Simulation summary

crystal	space group	case	method	remark	result	experiment
HfSe6SnZr	P312	-1.5% biaxial strain parallel to (0001), zero out-of-plane strain	r2SCAN+D3(BJ)	-	strain energy per atom 5.105 meV per atom; average of the two in-plane principal stresses (tension taken as positive) -2.147 GPa	-
Ga5P4Sb	Cm	-	LDA	-	calculated band gap 0.7 eV	-
BaCd4In4Sr3	Pm	-	PET-OMat-S (machine-learned potential)	-	E_form -0.4 eV/atom	-
Al8CuRuW2	P312	-	r2SCAN+rVV10	-	DOS within ~0.4 eV of E_F 0.573 states/eV per atom	-
InGaN2	I-42d	-0.5% biaxial strain in the (001) plane	PBEsol	-	strain energy per atom 0.406 meV per atom; average of the two in-plane principal stresses (tension taken as positive) -0.937 GPa	-
Cd2STe4Zn3	R3m	-	r2SCAN	-	lowest zone-centre optic mode frequency (negative when imaginary) 24.12 cm-1	-
SSe2Zn3	P31m	-	PBEsol	-	atomic volume 21 Å³ per atom	-
Al5O3P3	Pmm2	-	r2SCAN	-	electron effective mass m* 0.40 m0	-
BiO2SY	P3m1	-	r2SCAN	-	electron effective mass m* 0.58 m0	-
AgIO2Sr2	R-3m	-	r2SCAN	without LO-TO splitting	highest optical phonon frequency at Γ 534 cm-1	-
ZnHfS3	R-3c	-	PBEsol+U	-	atomic volume 20 Å³ per atom	-
HfO8W2	P-3m1	-	HSE06+D3	-	calculated minimum direct band gap 5.327 eV	-
L12 NiAu3	Pm-3m	-	PBEsol	-	electron-phonon mass enhancement parameter λ 0.125; electron MFP at 300 K 23.23 nm	-
CdRu2V	Fm-3m	P = 10 GPa	SCAN+rVV10	-	atomic volume 14 Å³ per atom	-
FeGa	Pm-3m	-	r2SCAN	without LO-TO splitting	highest optical phonon frequency at Γ 241 cm-1	-
AlAs2Ga3P2	Fmm2	under +1.8% shear between [010] and [001]	HSE06	-	calculated minimum direct band gap 2.058 eV	-
SrPtZn	P63/mmc	on the lattice of BaPtZn	r2SCAN	-	electrical resistivity at 300 K 12 micro-ohm cm	-
ReAlPb	P4/nmm	-	r2SCAN	-	E_form 0.2 eV/atom	-
B2CaGa2O7	R32	P = 2 GPa	PBEsol	-	calculated minimum direct band gap 4.036 eV	-
As2LaPt2Sr	P-3m1	-	PBEsol	-	incompressibility 93 GPa	-
CTa2Zr	C2/m	-	PBEsol	-	calculated band gap 0.0 eV	-
Pb5SSe2Te2	I4mm	-	HSE06	-	E_form -0.5 eV/atom	-
CaGa2O4	Fd-3m	-	LDA (VWN)	-	electron effective mass m* 0.30 m0	-
Cu2InLaO4	P-3m1	-	PBEsol	-	electron effective mass m* 0.42 m0	-
Ag4Se4Ti	I-42m	-	HSE06	-	calculated band gap 2.1 eV	-
MgSc2Se4	I-42m	-	LDA	-	atomic volume 27 Å³ per atom	-
GeO4Si	P1	-0.5% (100) biaxial strain	PBEsol	-	strain energy per atom 0.177 meV per atom; average of the two in-plane principal stresses (tension taken as positive) -0.430 GPa	-
WMoRuPt	Pmmm	-	PET-OMAD-S (machine-learned potential)	-	incompressibility 290 GPa	-
GeNi4Y	Cmmm	-	LDA (VWN)	-	DOS within ~0.2 eV of E_F 0.649 states/eV per atom	-
akimotoite (MgSiO3)	R-3	+1.5% uniaxial strain along [1-100], other dimensions held	r2SCAN	without LO-TO splitting	highest optical phonon frequency at Γ 789 cm-1	unstrained MgSiO3 (R-3): highest zone-centre phonon = 802 cm⁻¹ (powder, 293 K, Raman spectroscopy)
La4O4Pb3Sn	I4mm	-	BEEF-vdW	-	E_form -2.2 eV/atom	-
ilmenite-type Cl3MnNa	-	-	LDA	-	E_form -1.5 eV/atom	formation enthalpy = -214.5 kcal/mol (298 K, solution calorimetry)